DFT results

Calculations on germanous oxide (GeO) [Imm2] (at 4 GPa) with HSE06 yield a calculated band gap of 2.5 eV. Calculations on Cu2AlBSe4 [I-4] with HSEsol yield an elastic Debye temperature of 344.4 K. Calculations on Ga2PN [P4/mmm] (-2.4% biaxial strain in the (001) plane) with HSE06 yield a calculated band gap of 0.0 eV. Calculations on Zr₂InN MAX phase with LDA yield a lowest optical phonon at the zone centre (negative if imaginary) of 68.32 cm⁻¹. With SevenNet-l3i5 (machine-learned potential), we obtain for Hf₂NbNi₆Ga₃ [Immm] (remark: doubtful: the cell and its end members may not have kept one structure) an energy of mixing from NbNi2Ga and HfNi2Ga in the Fm-3m structure of -4.272 meV/atom. Calculations on ScNb₂B₄ [Immm] with LDA yield a density of states within about 0.2 eV of the Fermi level of 0.225 states/eV per atom. With HISS, we obtain for NaF₂H [P6₃/mmc] a calculated smallest direct gap of 10.36 eV. With r2SCAN, we obtain for CrFeB₂ [Amm2] an energy of formation of -0.3 eV/atom. Calculations on K₃In₂Cl₅ [I4/mmm] with r2SCAN yield a calculated smallest direct gap of 2.229 eV. Calculations on ordered Ta₀.₅Nb₁.₅CP [P3m1] with HSE06 yield a density of states within about 0.2 eV of the Fermi level of 0.276 states/eV per atom. With PBEsol, we obtain for YCuZn₄ [R3m] (remark: without LO-TO splitting) a top optical phonon of 262 cm-1. With SG4, we obtain for ordered Zn₁.₅Cd₀.₅BiPN₄ [P1] (remark: doubtful) a hole mass (harmonic mean over directions) of 0.562 m_e. Calculations on Zn2Si [Fm-3m] (+1% biaxial strain in the (001) plane) with LDA (remark: without LO-TO splitting) yield a top optical phonon of 255 cm-1. With GFN1-xTB (tight binding), we obtain for InGa₂P₃ [P3m1] (-0.8% biaxial strain in the (0001) plane) a volume of 23 Å³/atom. Calculations on AlZrIn₆ [P4/mmm] with PET-MAD-S 1.6 (machine-learned potential) yield an elastic constant C44 of 28.59 GPa, a Poisson's ratio (Hill average) of 0.344, a longitudinal speed of sound in a polycrystal of 3.496 km/s, a transverse speed of sound in a polycrystal of 1.705 km/s and an elastic Debye temperature of 201.9 K. Calculations on AuCoP [P4/nmm] with PBEsol yield a lowest optical phonon at the zone centre (negative if imaginary) of 41.51 cm⁻¹. Calculations on LiZnSO₄F [C2/c] with PBEsol yield a mean electron mass of 0.53 m_e. Calculations on Ru₂C [Pnnm] with PBEsol yield a calculated band gap of 0.0 eV. Calculations on NaMgZnBO₃Br₂ [R3] with SevenNet-l3i5 (machine-learned potential) yield an elastic constant C44 of 5.44 GPa, a Poisson's ratio (Hill average) of 0.317, a longitudinal speed of sound in a polycrystal of 3.998 km/s, a transverse speed of sound in a polycrystal of 2.071 km/s and an elastic Debye temperature of 246.4 K. With PET-MAD-S 1.6 (machine-learned potential), we obtain for ordered Sn₀.₂₅Ge₀.₁₂₅Si₀.₆₂₅ [P4̄2m] a bulk modulus of 70 GPa. Calculations on NaAgCdGeSe₄ [I4̄] with WC yield a mean electron mass of 0.11 m_e. With r2SCAN, we obtain for SrMgRh₂N₂ [P4/mmm] a volume of 16 Å³/atom. With MACE-MPA-0 (machine-learned potential), we obtain for Cd₃SSe₂ [Cc] a volume of 29 Å³/atom. With HSE06, we obtain for MgCu2SiOTe3 [Cm] a mean distance from the O site to its 4 nearest neighbours of 2.055 Å. With PET-OMAD-S (machine-learned potential), we obtain for ordered Hf₀.₅Ti₀.₅RuO₄ [Cmmm] a shear modulus (Hill average) of 95.32 GPa, a Young's modulus (Hill average) of 251.6 GPa, a Poisson's ratio (Hill average) of 0.320, a longitudinal speed of sound in a polycrystal of 7.152 km/s, a transverse speed of sound in a polycrystal of 3.680 km/s and an elastic Debye temperature of 552.7 K. With PET-OMat-S (machine-learned potential), we obtain for K₂VBr₃F [Immm] (remark: not the ground state) a shear modulus (Hill average) of 12.31 GPa, a Young's modulus (Hill average) of 31.49 GPa, a Poisson's ratio (Hill average) of 0.279, a longitudinal speed of sound in a polycrystal of 3.509 km/s, a transverse speed of sound in a polycrystal of 1.942 km/s and an elastic Debye temperature of 211.6 K. Calculations on Zr₄GeC₂P [P6̄m2] with PET-OMAD-S (machine-learned potential) (remark: without LO-TO splitting) yield a top optical phonon of 546 cm-1. Calculations on dicobalt boride (Co₂B) [I4/mcm] with r2SCAN yield a volume of 9 Å³/atom. Experimentally, it has a volume of 8.85 Å³/atom (diffraction). Calculations on NaAg₂ScCl₆ [R3̄] with PBEsol yield a volume of 23 Å³/atom. With HSE12, we obtain for ordered Ti₀.₅Zr₁.₅Ga [Fmm2] (on the lattice of HfZr3Ga2) a calculated band gap of 0.0 eV. With PBEsol, we obtain for Sn₂Ge₃C [Imm2] a lowest optical phonon at the zone centre (negative if imaginary) of 41.59 cm⁻¹. Calculations on WMoRh2 [Cmmm] with PBEsol yield an energy of formation of -0.2 eV/atom.